{"compound": "cubic Laves phase TaCr₂", "method": "MS-PBEl", "density of states within about 0.4 eV of the Fermi level [states/eV per atom]": 0.963}
{"compound": "MgCu₂O₄", "space_group": "Imma", "method": "LDA", "density of states within about 0.4 eV of the Fermi level [states/eV per atom]": 0.759, "largest spin moment on one atom [μB]": 0.000}
{"compound": "B2 Mo₀.₅W₀.₅", "method": "HSE06", "density of states within about 0.4 eV of the Fermi level [states/eV per atom]": 0.380}
{"compound": "ZnV₂O₄", "space_group": "I4₁/amd", "method": "optPBE-vdW", "density of states within about 0.4 eV of the Fermi level [states/eV per atom]": 0.588, "largest spin moment on one atom [μB]": 1.563, "experimental value": "ordered moment 0.65 μB (for V, 1.8 K, neutron powder diffraction)"}
{"compound": "gamma-TiAl", "space_group": "P4/mmm", "system": "Lu_Ti center, 1 out of 16", "method": "r2SCAN+rVV10", "density of states within about 0.4 eV of the Fermi level [states/eV per atom]": 0.809}
{"compound": "BaAu₂GaSi", "space_group": "Cmme", "method": "BEEF-vdW", "density of states within about 0.4 eV of the Fermi level [states/eV per atom]": 0.511}
{"compound": "FeNi₂", "space_group": "P6̄2m", "method": "r2SCAN", "density of states within about 0.4 eV of the Fermi level [states/eV per atom]": 0.797, "spin polarisation near the Fermi level [%]": -66.22, "largest spin moment on one atom [μB]": 3.020}
{"compound": "VCoPt₂", "space_group": "P4/mmm", "method": "r2SCAN", "density of states within about 0.4 eV of the Fermi level [states/eV per atom]": 0.845, "spin polarisation near the Fermi level [%]": 26.40, "largest spin moment on one atom [μB]": 1.773}
{"compound": "Mg₇Sb", "space_group": "Fm3̄m", "system": "Cd_Mg center (next to 12 Mg), 1 out of 28", "method": "PBEsol", "density of states within about 0.4 eV of the Fermi level [states/eV per atom]": 0.384}
{"compound": "TiTaAl₄", "space_group": "I4̄m2", "system": "Ga_Al center (next to 8 Al and 4 Ti), 1 out of 16", "method": "r2SCAN", "density of states within about 0.4 eV of the Fermi level [states/eV per atom]": 0.455}
{"compound": "TiMo8", "space_group": "I4/mmm", "method": "PBEsol", "density of states within about 0.4 eV of the Fermi level [states/eV per atom]": 0.588}
{"compound": "MnAl₁₂", "space_group": "Im3̄", "system": "Au_Al center, 8.33% Au-doped", "method": "PBEsol", "density of states within about 0.4 eV of the Fermi level [states/eV per atom]": 0.437}
{"compound": "La₃Ti₄O₁₂", "space_group": "Amm2", "method": "PBEsol", "density of states within about 0.4 eV of the Fermi level [states/eV per atom]": 0.242}
{"compound": "Ba₂CuGa₇", "space_group": "P4mm", "method": "PBEsol", "remark": "doubtful", "density of states within about 0.4 eV of the Fermi level [states/eV per atom]": 0.347}
{"compound": "CaMnNiP2", "space_group": "I-4m2", "method": "r2SCAN", "remark": "doubtful: it relaxed to a cell whose proportions differ from the given one's by over 8%", "density of states within about 0.4 eV of the Fermi level [states/eV per atom]": 0.475}
{"compound": "CuRhAl₃", "space_group": "P3m1", "method": "PBEsol", "density of states within about 0.4 eV of the Fermi level [states/eV per atom]": 0.249, "energy of mixing from Cu2Al3 and Rh2Al3 in the P-3m1 structure [meV/atom]": -100.1}
{"compound": "double perovskite NaLaFeWO₆", "system": "Zr_La center, 1 out of 4", "method": "r2SCAN", "density of states within about 0.4 eV of the Fermi level [states/eV per atom]": 0.165, "spin polarisation near the Fermi level [%]": -96.17, "net spin moment of the cell [μB]": 15, "largest spin moment on one atom [μB]": 3.531}
{"compound": "WFePd₆", "space_group": "P4/mmm", "system": "Mn_Fe center, 1 out of 4", "method": "PBEsol", "density of states within about 0.4 eV of the Fermi level [states/eV per atom]": 0.823, "spin polarisation near the Fermi level [%]": -39.00, "net spin moment of the cell [μB]": 17.6, "largest spin moment on one atom [μB]": 4.150}
{"compound": "YRuSi", "space_group": "P4/nmm", "system": "neutral V_Si center, 24-atom host supercell", "method": "r2SCAN", "density of states within about 0.4 eV of the Fermi level [states/eV per atom]": 0.698}
{"compound": "BaAg3Sn", "space_group": "I4mm", "method": "r2SCAN", "density of states within about 0.4 eV of the Fermi level [states/eV per atom]": 0.400}
{"compound": "YMnSi", "space_group": "Pnma", "method": "MGGAC", "density of states within about 0.4 eV of the Fermi level [states/eV per atom]": 0.636, "largest spin moment on one atom [μB]": 3.877}
{"compound": "Ag₅InSn", "space_group": "P4/mmm", "system": "Ga_Sn center, 1 out of 4", "method": "optB88-vdW", "remark": "doubtful", "density of states within about 0.4 eV of the Fermi level [states/eV per atom]": 0.370}
{"compound": "VCr₂Mn₃", "space_group": "P4/mmm", "system": "neutral Mn_V center, 24-atom host supercell", "method": "PBEsol", "density of states within about 0.4 eV of the Fermi level [states/eV per atom]": 1.325, "spin polarisation near the Fermi level [%]": 7.56, "net spin moment of the cell [μB]": 3.216, "largest spin moment on one atom [μB]": 2.275}
{"compound": "PbSnTe₂", "space_group": "Pmma", "method": "PBEsol", "density of states within about 0.4 eV of the Fermi level [states/eV per atom]": 0.199}
{"compound": "VCo2Ga3", "space_group": "P4/mmm", "system": "neutral V-on-Co antisite, 24-atom cell", "method": "LDA", "density of states within about 0.4 eV of the Fermi level [states/eV per atom]": 0.772, "spin polarisation near the Fermi level [%]": 2.29, "net spin moment of the cell [μB]": 2.368, "largest spin moment on one atom [μB]": 1.120}
{"compound": "La₂Pd₆B", "space_group": "R3̄m", "method": "PBEsol", "density of states within about 0.4 eV of the Fermi level [states/eV per atom]": 0.324}
{"compound": "La3Co2Sn7", "space_group": "P2/m", "system": "Zn substituting for Co, 1 in 4", "method": "vdW-DF-cx", "density of states within about 0.4 eV of the Fermi level [states/eV per atom]": 0.522}
{"compound": "ZrTa₂Ge₆", "space_group": "C222", "method": "WC", "density of states within about 0.4 eV of the Fermi level [states/eV per atom]": 0.284}
{"compound": "Ti₅VC₂N₄", "space_group": "Cm", "system": "W_Ti center (site 4 of 5), 1 out of 15", "method": "r2SCAN", "density of states within about 0.4 eV of the Fermi level [states/eV per atom]": 0.392}
{"compound": "VRu3Si2", "space_group": "P4/mmm", "system": "neutral Ru-on-V antisite, 24-atom cell", "method": "PBEsol", "density of states within about 0.4 eV of the Fermi level [states/eV per atom]": 0.418, "net spin moment of the cell [μB]": 0.000, "largest spin moment on one atom [μB]": 0.000}
{"compound": "Mg4LaZn8", "space_group": "C2/m", "method": "r2SCAN", "density of states within about 0.4 eV of the Fermi level [states/eV per atom]": 0.275}
{"compound": "Mg2Pd8Zn", "space_group": "P4/mmm", "system": "Li substituting for Pd (site 1 of 3), 1 in 32", "method": "HSE06", "density of states within about 0.4 eV of the Fermi level [states/eV per atom]": 0.431}